First-principles data

[r²SCAN+U] K2CuV2O8 (space group P21, monoclinic): V/N = 16.3 Å³/atom
[DFT (r2SCAN)] Al6MgSiAs8 (space group Pmn21, orthorhombic): crystallographic density Dx = 3.67 g/cm^3, energy relative to the most stable decomposition products = 15 meV/atom, cohesive energy Ec = 3.74 eV/atom
[DFT (r2SCAN)] Ga11Cs27Te10 (space group P3, trigonal): V/N = 47.9 Å³/atom
[DFT (r2SCAN)] MoTaTiC3 (space group Cmcm, orthorhombic): V/N = 10.4 Å³/atom
[DFT (r2SCAN)] NbTi4ZrRbSi10As2 (space group Pmm2, orthorhombic), He interstitial: He–host binding energy for a single guest atom = -0.77 eV, ΔV_rel(He_i) = 6.7 Å³, change in the cell's net magnetic moment due to a single helium interstitial = 0.00 μB
[DFT (r2SCAN)] Zn2Ba4O (space group P4/nmm, tetragonal): formation energy = -0.86 eV/atom
[DFT (r2SCAN)] Al2Cd15Ca2Si6O32 (space group P-1, triclinic): formation energy = -2.15 eV/atom
[r²SCAN+rVV10, without spin-orbit coupling, averaged at 300 K, over all directions] Nb4InTe4Se4 (space group R3m, rhombohedral): ⟨mh*⟩ = 6.36 mₑ
[r²SCAN+rVV10] B2AsP (103) surface (space group P-4m2, tetragonal) (remark: may be polar): surface energy = 2.07 J/m2
[DFT (r2SCAN)] VTi3O6 (space group Pc, monoclinic): formation energy = -3.07 eV/atom
[hybrid DFT (HSE06)] AgLu7Ge4O20 (space group P-1, triclinic): theoretical E_gap = 1.89 eV
[DFT (r2SCAN)] Al2Ac (001) surface (space group Imma, orthorhombic): work function φ = 2.50 eV
[DFT (r2SCAN)] Dy4O5Se (space group P-3m1, trigonal): crystallographic density Dx = 8.83 g/cm^3, energy relative to the most stable decomposition products = 35 meV/atom
[DFT (r2SCAN)] Ba2Th3Sn3C (space group P63/mcm), (0001) surface: E_vac − E_VBM = 2.53 eV
[DFT (r2SCAN)] GaTi4Ge2AsO16 (space group Pmma): V/N = 10.0 Å³/atom
[r²SCAN+U+rVV10] B-V2O5 (space group C2/c): V/N = 10.1 Å³/atom [experimental value: V2O5 (Pmmn): volume = 12.65 Å³/atom (diffraction)]